Calculated properties

At the GGA-PBEsol level, the Cu3InO2(0001) surface (R-3m) (film 6.5 angstroms in thickness) shows a calculated smallest direct gap of 0.888 eV.

According to r²SCAN, the GaPd2Sb(100) surface (Pmn21) (film 5.6 angstroms in thickness) (remark: doubtful: it includes the strain energy of another functional's geometry) has a surface energy of 1.05 J/m2.

At the GGA-PBE level, Sn incorporated on the Ge sublattice in ordered PdGe0.25Si0.75 (R3) (1 of 4 replaced) shows an electronic DOS in a window of about ±0.4 eV centered on the Fermi energy of 0.376 states/eV per atom.

According to r2SCAN+rVV10, a nanosheet of MoSTe (R3m) (1-layer-thick film) (remark: doubtful) has a conduction band minimum below the vacuum level of 4.95 eV.

According to WC, gray tin (Sn) has an electronic DOS in a window of about ±0.4 eV centered on the Fermi energy of 0.117 states/eV per atom.

According to WC, the CuCoSi2(010) surface (Pmc21) (film 11.3 angstroms in thickness) has an electronic DOS in a window of about ±0.2 eV centered on the Fermi energy of 0.481 states/eV per atom.

According to PBE+D3(BJ), monoclinic MoTe2 has a lattice constant a of 6.334 Å, a unit-cell edge length b of 3.469 Å, a c of 13.30 Å, a crystal density of 8.002 g/cm3, a nearest-neighbor distance averaged over all atoms of 2.729 Å and an angle between the a and c axes of the conventional cell of 94.16 deg. Experimentally, it has a = 6.327, b = 3.475 Å (1T' monoclinic, XRD, on the paper's own axes) and a density of 7.67 g/cm³ (β, monoclinic).

According to GGA-PBE, the neutral C vacancy in WTiCAl (R3m) (28-atom cell, μi = μi(pure element)) has an energy of formation of 2.03 eV.

At the rev-vdW-DF2 level, GeBiSbSe4 (R3m) (remark: doubtful) shows an electron effective mass of 0.18 m_0.

At the BKS (force field) level, stishovite (SiO2) (P42/mnm) shows a V/N of 7.6 Å^3/atom. Experiment gives it a volume of 7.75 Å³/atom (diffraction).

According to GGA-PBE, a nanosheet of ZrHf2SeS5 has a conduction band minimum below the vacuum level of 5.14 eV.

According to WC, ordered Ta0.5Nb1.5O5 (P1) has an electron effective mass of 1.32 m_0.

At the r2SCAN+rVV10 level, ordered Hf0.5Zr0.5O2 (P21/m) shows a calculated max. energy gap near EF of 4.826 eV and a calculated HOMO-LUMO gap of 4.826 eV.

At the WC level, the rock-salt PbTe(001) surface (Fm-3m) (film 12.9 angstroms in thickness) shows a conduction band minimum below the vacuum level of 3.63 eV. As measured, PbTe (cubic, Fm-3m) has an electron affinity of 4.6 eV (298 K).

According to PET-OMat-S (machine-learned potential), the MoTiHf2C4(010) surface (C2/m) (film 6.3 angstroms in thickness) has a surface energy of 2.91 J/m2.

At the r²SCAN level, alpha-MoB2 (P6/mmm) shows a lattice constant a of 3.019 Å and a c of 3.328 Å. In the lab, it shows a = 3.05, c = 3.113 Å (AlB2 type).